DFT-LDA gives W8NbMo (space group P-1) (-4.5% biaxial strain in the (001) plane, other dimensions held) (remark: doubtful) a density of states within about 0.2 eV of the Fermi level of 0.448 states/eV per atom. r²SCAN+D4 predicts that In5PAsSb3 (space group R3m) has a density of states within about 0.2 eV of the Fermi level of 0.038 states/eV per atom. r²SCAN+D3(BJ) gives TaWSe3S (space group Pm) (-0.75% biaxial strain in the (001) plane) a density of states within about 0.2 eV of the Fermi level of 0.472 states/eV per atom, an energy relative to the unstrained cell of 1.765 meV/atom and a mean in-plane stress, positive in tension of -1.822 GPa. DFT-LDA predicts that TaVPt6 (space group Cmmm) (+2.4% biaxial strain in the (001) plane) has a density of states within about 0.2 eV of the Fermi level of 0.674 states/eV per atom, a spin polarisation near the Fermi level of 6.94 %, a largest spin moment on one atom of 0.342 μB, an energy relative to the unstrained cell of 27.60 meV/atom and a mean in-plane stress, positive in tension of 12.32 GPa. AM05 gives W (space group Pm-3n) (remark: doubtful) a density of states within about 0.2 eV of the Fermi level of 0.361 states/eV per atom. r2SCAN meta-GGA gives Zr2CuP (space group Amm2) a density of states within about 0.2 eV of the Fermi level of 0.544 states/eV per atom, a mean Fermi velocity of 4.146 10⁵ m/s, a Drude plasma energy (mean over directions) of 3.920 eV and a resistivity times mean free path, ρλ (mean over directions) of 14.02 10⁻¹⁶ Ω m². HISS predicts that La4CSeS2 (space group P2/m) (on the lattice of Y4CSeS2) has a density of states within about 0.2 eV of the Fermi level of 0.224 states/eV per atom. GGA-PBEsol predicts that WPt2 (space group I4/mmm) has a density of states within about 0.2 eV of the Fermi level of 0.537 states/eV per atom and a mean Fermi velocity of 2.456 10⁵ m/s. HSE06 hybrid DFT gives CaYIr2Ga (space group Imm2) a density of states within about 0.2 eV of the Fermi level of 0.425 states/eV per atom, a shear modulus (Hill average) of 45.53 GPa, a Young's modulus (Hill average) of 120.6 GPa, a Poisson's ratio (Hill average) of 0.325, a longitudinal speed of sound in a polycrystal of 4.271 km/s and a transverse speed of sound in a polycrystal of 2.176 km/s. GGA-PBEsol predicts that Sr2PtNi3 (space group R-3m) (on the lattice of Sr2PtPd3) has a density of states within about 0.2 eV of the Fermi level of 0.951 states/eV per atom. r2SCAN meta-GGA gives HfZrTi2N4 (space group Pmm2) a density of states within about 0.2 eV of the Fermi level of 0.281 states/eV per atom. optB86b-vdW predicts that AuAl (space group P6/mmm) has a density of states within about 0.2 eV of the Fermi level of 0.364 states/eV per atom. BLYP predicts that CaRhSi (space group P4/nmm) has a density of states within about 0.2 eV of the Fermi level of 0.558 states/eV per atom. rMS-RPBEl predicts that MnRh4 (space group I4/m) (remark: not the ground state) has a density of states within about 0.2 eV of the Fermi level of 1.009 states/eV per atom, a spin polarisation near the Fermi level of 28.40 % and a largest spin moment on one atom of 3.602 μB. GGA-PBEsol predicts that Ag2SbTe (space group P-6m2) has a density of states within about 0.2 eV of the Fermi level of 0.483 states/eV per atom, a shear modulus (Hill average) of 17.96 GPa, a Young's modulus (Hill average) of 50.11 GPa, an elastic constant C11 of 102.4 GPa, an elastic constant C12 of 74.18 GPa and an elastic constant C13 of 61.14 GPa. BEEF-vdW gives Ti3Se2 (space group I4/mmm) a density of states within about 0.2 eV of the Fermi level of 0.492 states/eV per atom, a shear modulus (Hill average) of 32.34 GPa, a Young's modulus (Hill average) of 78.15 GPa, an elastic constant C11 of 175.5 GPa, an elastic constant C12 of 73.38 GPa and an elastic constant C13 of 8.00 GPa. PBEsol+D3 gives MgInP (space group P3m1) a density of states within about 0.2 eV of the Fermi level of 0.165 states/eV per atom and a mean Fermi velocity of 7.234 10⁵ m/s. vdW-DF-cx predicts that LuHCl (space group R-3m) has a density of states within about 0.2 eV of the Fermi level of 0.148 states/eV per atom. SCAN+rVV10 gives HfSi2 (space group P6_422) (on the lattice of TaSi2) a density of states within about 0.2 eV of the Fermi level of 0.320 states/eV per atom. r2SCAN meta-GGA gives Ta2RhCu (space group P4/mmm) a density of states within about 0.2 eV of the Fermi level of 0.959 states/eV per atom, a mean Fermi velocity of 3.957 10⁵ m/s, a Drude plasma energy (mean over directions) of 6.191 eV, a Drude plasma energy (in the basal plane) of 6.441 eV, a Drude plasma energy (along c) of 5.659 eV and a resistivity times mean free path, ρλ (mean over directions) of 6.745 10⁻¹⁶ Ω m². GGA-PBEsol gives B19 MoRh (space group Pmma) (+2.4% uniaxial strain along [010]) a density of states within about 0.2 eV of the Fermi level of 0.787 states/eV per atom, a mean Fermi velocity of 4.983 10⁵ m/s and a uniaxial stress, positive in tension of 10.27 GPa. GGA-PBEsol predicts that CoZnSi (space group P2_1/m) has a density of states within about 0.2 eV of the Fermi level of 0.448 states/eV per atom, a shear modulus (Hill average) of 69.54 GPa, a Young's modulus (Hill average) of 178.1 GPa, a Drude plasma energy (mean over directions) of 3.841 eV, a resistivity times mean free path, ρλ (mean over directions) of 14.72 10⁻¹⁶ Ω m² and a Poisson's ratio (Hill average) of 0.280. r2SCAN meta-GGA gives HgInPTe (space group R3m) (-1.5% biaxial strain in the (10-10) plane) a density of states within about 0.2 eV of the Fermi level of 0.019 states/eV per atom, an energy relative to the unstrained cell of 3.995 meV/atom and a mean in-plane stress, positive in tension of -1.433 GPa. GGA-PBEsol predicts that Ti3Ru4Al (space group Pmmm) has a density of states within about 0.2 eV of the Fermi level of 0.368 states/eV per atom. vdW-DF3-opt2 gives Nb2Ni (space group I4/mcm) (+1.6% biaxial strain in the (100) plane) a density of states within about 0.2 eV of the Fermi level of 1.226 states/eV per atom. r2SCAN meta-GGA gives beta-ZrSi (space group Cmcm) (+2.4% uniaxial strain along [010], other dimensions held) a density of states within about 0.2 eV of the Fermi level of 0.277 states/eV per atom, a mean Fermi velocity of 5.219 10⁵ m/s, an energy relative to the unstrained cell of 9.994 meV/atom and a uniaxial stress, positive in tension of 7.313 GPa. GGA-PBEsol predicts that BaNi (space group P63/mmc) has a density of states within about 0.2 eV of the Fermi level of 0.748 states/eV per atom. r²SCAN+rVV10 gives VPd3 (space group Pm-3m) (+1.6% biaxial strain in the (111) plane) (remark: not the ground state) a density of states within about 0.2 eV of the Fermi level of 1.228 states/eV per atom, a mean Fermi velocity of 2.369 10⁵ m/s, a spin polarisation near the Fermi level of 77.79 % and a largest spin moment on one atom of 1.682 μB. r2SCAN meta-GGA predicts that Si3C (space group R-3m) has a density of states within about 0.2 eV of the Fermi level of 0.131 states/eV per atom. Experiment gives In (I4/mmm) a plasma energy of 10.9 eV (unrestricted Drude plus two-Lorentz fit). vdW-DF-C09 gives In (space group R-3m) a density of states within about 0.2 eV of the Fermi level of 0.523 states/eV per atom, a Drude plasma energy (mean over directions) of 9.427 eV, a Drude plasma energy (in the basal plane) of 9.162 eV, a Drude plasma energy (along c) of 9.934 eV, a resistivity times mean free path, ρλ (mean over directions) of 7.972 10⁻¹⁶ Ω m² and a resistivity times mean free path, ρλ (in the basal plane) of 8.329 10⁻¹⁶ Ω m². TM predicts that Ti2WIn (space group P4/mmm) (+3% uniaxial strain along [110], other dimensions held) has a density of states within about 0.2 eV of the Fermi level of 0.625 states/eV per atom, a mean Fermi velocity of 3.435 10⁵ m/s, an energy relative to the unstrained cell of 11.65 meV/atom and a uniaxial stress, positive in tension of 7.807 GPa. HSE06 hybrid DFT gives W2MoNi (space group P4/mmm) a density of states within about 0.2 eV of the Fermi level of 0.669 states/eV per atom, a mean Fermi velocity of 5.655 10⁵ m/s, a shear modulus (Hill average) of 58.32 GPa, a Young's modulus (Hill average) of 163.9 GPa, an elastic constant C11 of 303.8 GPa and an elastic constant C12 of 272.9 GPa.